Simulation summary

According to MACE-MPA-0 (machine-learned potential), La2Cu2Al3Ga3 (space group C2) has an average volume per atom of 20 Å³/atom. According to HSE, the (010) face of ordered Mg<sub>0.25</sub>Zn<sub>0.75</sub>S (space group No. 8) (3.8 Å slab) has a computed minimum vertical band gap of 4.306 eV. When Mg0.25Zn0.75S (alloy, P63mc) is measured, the band gap is 3.95 eV (film, 300 K, optical transmission). According to DFT-LDA, a slab cut parallel to the (10-10) plane of Na<sub>3</sub>Ba<sub>3</sub>As<sub>2</sub>Bi (~7 Å thick, indexed on the ordered crystal's axes) has an IP of 2.5 eV. At the GAM level, the (11-20) face of FeCo<sub>4</sub>Ni<sub>3</sub> (space group No. 160) (3.7 Å slab) shows a total magnetic moment per atom of 1.6 μB/atom. According to r2SCAN+rVV10, the Se<sub>Bi</sub> defect in BaMn<sub>2</sub>Bi<sub>2</sub> (space group No. 139) (1 of 10 replaced) (remark: not the ground state) has a D(E) averaged from about 0.4 eV below to about 0.4 eV above E<sub>F</sub> of 0.481 states/eV per atom, a spin polarisation near the Fermi level of -43.12 %, a cell spin magnetic moment of 46.86 Bohr magnetons and a maximum site-projected spin moment of 4.521 Bohr magnetons. According to r²SCAN, B1 PbS has a 589 nm reflectivity of 44.01 %, a refractive index at a wavelength of 589 nm of 4.861, an extinction coefficient k at 589 nm of 0.616, a refractive index at a wavelength of 193 nm of 0.917 and an extinction coefficient k at 193 nm of 1.525. In experiments on it, the refractive index is 4 (at 1000 nm). According to HSE, a slab cut parallel to the (100) plane of CaMgPd (film thickness ~14 Å) has a D(E) averaged from about 0.2 eV below to about 0.2 eV above E<sub>F</sub> of 0.347 states/eV per atom. According to HISS, ordered Hf<sub>0.5</sub>Ti<sub>0.5</sub>Te<sub>2</sub> (space group No. 74) has a D(E) averaged from about 0.4 eV below to about 0.4 eV above E<sub>F</sub> of 0.100 states/eV per atom. At the TASK level, SrMg<sub>2</sub>As<sub>2</sub> (space group No. 164) shows a computed energy gap of 2.5 eV. According to r²SCAN, the N<sub>C</sub> defect in Sc<sub>3</sub>C<sub>2</sub> (space group No. 164) (1 of 14 replaced) has a D(E) averaged from about 0.4 eV below to about 0.4 eV above E<sub>F</sub> of 0.362 states/eV per atom. At the Hartree-Fock level, the V<sub>As</sub> (q = 0) defect in ordered Rb<sub>0.5</sub>Na<sub>2.5</sub>As (space group No. 71) (periodic cell with 32 atoms) (remark: doubtful) shows a computed widest band gap in the vicinity of the Fermi level of 3.746 eV and a computed energy separation between the highest filled and lowest empty states of 3.746 eV. According to optPBE-vdW, the W<sub>V</sub> defect (14-fold site) in V<sub>2</sub>Ru<sub>3</sub>Fe<sub>3</sub> (space group No. 160) (1 of 8 replaced) (remark: doubtful: it includes the strain energy of another functional's geometry) has a substitutional energy of 0.7 eV.